Calculations on the neutral point defect V_P (site 4 of 4) in Al3P2As in P1 (24-site supercell, all Δμ = 0 relative to the elemental phases) with DFT (PBE) yield a defect formation enthalpy ΔH_f of 4.08 eV.
With DFT (PBE), we obtain for a neutral S vacancy (site 3 of 6) in a sheet of Bi3SbS6 (30-atom cell) a distance between the outermost atomic planes of 5.419 Å, a mean radial displacement of the defect's first coordination shell (positive outward) of -0.214 Å and a maximum atomic displacement in the host lattice of 0.215 Å.
With r2SCAN+rVV10, we obtain for the (1 0 0) face of NiCoGeSi in P21 (t_film = 9.1 Å) a density of states within about 0.2 eV of the Fermi energy of 0.521 states/eV per atom.
With rev-vdW-DF2, we obtain for Ga substituting for Sn (site 3 of 5) in CuSn5O6 in P4mm (20% Ga) a doped-site bond distance d_avg, averaged over the 4 nearest neighbours of 2.064 Å and a ΔV/V (per-atom volumes) of -3.022 %.
In the lab, CdH2O2 (P-3m1) shows a band gap of 4.45 eV (nanostructure, 40 nm, optical absorption). Calculations on an atomically thin sheet of beta-CdH2O2 (4L) with HSE06@PBE yield a computed band gap E_g of 3.46 eV.
With DFT (PBEsol), we obtain for the (0 1 0) face of GaIn2AsSb2 in Imm2 (t_film = 5.7 Å) a surface formation energy of 0.35 J m⁻².
Calculations on BiAl2Ni12Sb in Fmm2 with SCAN (remark: doubtful: it includes the strain energy of another functional's geometry) yield a Ni6AlBi–Ni6AlSb mixing energy (Pmm2 endmembers as reference) of 1.766 meV/atom.
In the lab, InTe (Fm-3m) shows a volume of 29.22 Å³/atom (diffraction). With PBE+D3(BJ), we obtain for InTe in P-6m2 an average volume per atom of 34.8 Å³ per atom.
With PET-MAD-S 1.6 (machine-learned potential), we obtain for InGa2Y3N6 in Cm an average volume per atom of 12.8 Å³ per atom.
With PBE+D3(BJ), we obtain for the point defect Cr_V in VWS3Se in P3m1 (1 in every 4 substituted) a substitution energy of 0.65 eV.
With DFT (PBEsol), we obtain for the point defect Hg_Ga in AlGaO3 in R-3 (1 in every 8 substituted) a net spin magnetic moment per cell of 1 μ_B and a largest local magnetic moment (spin contribution) of 0.178 μ_B.
Calculations on the neutral point defect V_Ge (site 1 of 3) in ordered Ge0.375Si0.625 in P3m1 (cell size N_atoms = 32) with DFT (PBE) (remark: doubtful) yield a net spin magnetic moment per cell of 0.111 μ_B and a largest local magnetic moment (spin contribution) of 0.030 μ_B.
With DFT-LDA, we obtain for the point defect P_S in Janus SnSSe in P3m1 (1 in every 9 substituted) (remark: doubtful: it includes the strain energy of another functional's geometry) a substitution energy of 1.78 eV.
With DFT (PBEsol), we obtain for a thin film exposing the (001) face of TiC (around 11 Å in thickness) a lattice constant a of 3.035 Å, a mean nearest-neighbor separation of 2.114 Å and a distance between the outermost atomic planes of 8.682 Å.
With PW91, we obtain for the neutral point defect W_Se (next to 3 W) in ordered W0.5Mo0.5Se2 in P-6m2 (24-site supercell, all Δμ = 0 relative to the elemental phases) (remark: doubtful: it includes the strain energy of another functional's geometry) a defect formation enthalpy ΔH_f of 5.59 eV.
Calculations on the (1 0 0) face of ordered Hf0.5Zr0.5Se2 in I-4m2 (t_film = 10.5 Å) with DFT (PBEsol) yield a surface formation energy of 0.31 J m⁻².
Calculations on the point defect Cd_Al in AlGaIn2N4 in Pm (1 in every 4 substituted) with DFT (PBE) (remark: doubtful: the moment doesn't fit the electron count, so bands are partly filled on this k-mesh) yield a net spin magnetic moment per cell of 0.717 μ_B and a largest local magnetic moment (spin contribution) of 0.088 μ_B.
Calculations on the (10-10) face of Cu2Ru4Ta3Ti3 in P-3m1 (t_film = 11.4 Å) with DFT (PBEsol) yield a density of states within about 0.2 eV of the Fermi energy of 0.698 states/eV per atom.
Calculations on GeSiCSn in P3m1 with PBE+D3 yield a density of states within about 0.2 eV of the Fermi energy of 0.053 states/eV per atom.
Calculations on the neutral point defect Se_Te (site 3 of 8) in a sheet of Bi5SbSeTe8 (cell size N_atoms = 30) with HSEsol yield an electron affinity (EA) of 4.50 eV.
With MACE-MPA-0 (machine-learned potential), we obtain for the (1 0 1) face of Ni2SrAs2 in I4/mmm (t_film = 7.7 Å) a surface formation energy of 0.65 J m⁻².
With MACE-MPA-0 (machine-learned potential), we obtain for a neutral O vacancy (next to 6 Mg) in Mg2ZnO3 in P-3m1 (under +1.2% of biaxial strain in the (0001) plane ({111} on the underlying cubic axes), 24-atom cell, from the pure elements) a defect formation enthalpy ΔH_f of 7.39 eV.
With r2SCAN meta-GGA, we obtain for the (1 1 0) face of ordered W0.8Mo0.2 in C2/m (t_film = 4.2 Å) a density of states within about 0.2 eV of the Fermi energy of 0.926 states/eV per atom.
With PET-OMAD-S (machine-learned potential), we obtain for the point defect Ti_Sc in AlSc2N3 in Immm (1 in every 10 substituted) a substitution energy of 0.29 eV.